Simulation summary

[r²SCAN] TbCd3 [P63/mmc], (21-30) surface: surface energy = 1.0 J/m2
[r²SCAN] AgCuCdSiSe₄ [Pc]: net moment = 0.0 μB/atom
[AMSET without the carriers' screening of phonons (r2SCAN's bands fitted to HSE06's, with spin-orbit coupling)] CuIn₅Se₄S₄ [C2], temperature: 600, bands: hse06, carriers: electrons, doping: 19: mobility of electrons at 600 K by AMSET = 90 cm²/(V s), mobility of electrons at 600 K by AMSET along the second-best axis = 88 cm²/(V s), share of polar phonons in the pure crystal's scattering of electrons at 600 K = 97 %, rate at which polar phonons scatter electrons in the pure crystal at 600 K = 92.6 per ps, mobility with 10¹⁹ electrons per cm³ at 600 K by AMSET = 73 cm²/(V s), conductivity with 10¹⁹ electrons per cm³ at 600 K by AMSET = 117 S/cm
[r²SCAN] Zn3BeSe4 [I-42m]: volume = 21 Å³/atom
[r2SCAN+rVV10] Ba-Al-Sn compound Ba₃Al₂Sn₂ [Immm]: calculated band gap = 0.0 eV
[r2SCAN+rVV10] HgCdS2 [P3m1]: density = 6.18 g/cm³, energy above competing phases = 25 meV/atom, cohesive energy = 2.55 eV/atom
[an optimally tuned hybrid with spin-orbit coupling] MgGeAs₂ [I4̄2d]: calculated band gap = 1.6 eV
[r2SCAN+rVV10] Sc3BiO [Pm-3m] (remark: the magnetic order is undecided): net moment = 0.4 μB/atom
[Boltzmann equation in r2SCAN] zinc-blende CdTe, temperature: 300: mean lattice thermal conductivity in r2SCAN at 300 K = 6.18 W/(m K), lattice thermal conductivity in its worst direction at 300 K by the Boltzmann equation in r2SCAN = 6.18 W/(m K), ratio of the best direction's lattice thermal conductivity to the worst's at 300 K by the Boltzmann equation in r2SCAN = 1.00, mean width of the phonons, as a share of their frequency, at 300 K by the Boltzmann equation in r2SCAN = 2.70 %, share of the lattice thermal conductivity that is tunnelling between modes at 300 K by the Boltzmann equation in r2SCAN = 1.77 %; vs experimental value: thermal conductivity 6.3 W/(m K)
[Boltzmann equation in r2SCAN+U] delafossite CuFeO2 [R-3m] (remark: without scattering by spins): ratio of the best direction's lattice thermal conductivity to the worst's at 300 K by the Boltzmann equation in r2SCAN+U = 1.90, lattice thermal conductivity in r2SCAN+U at 300 K in the worst direction = 17.14 W/(m K), mean lattice thermal conductivity at 300 K by the Boltzmann equation in r2SCAN+U = 22.28 W/(m K); vs experimental value: thermal conductivity 6 W/(m K) (304 K)
[HSE] La3Au3Bi4 [I-43d]: net moment = 0.0 μB/atom
[r2SCAN+rVV10] SrHfSiO5 [C2/c]: energy of formation = -3.5 eV/atom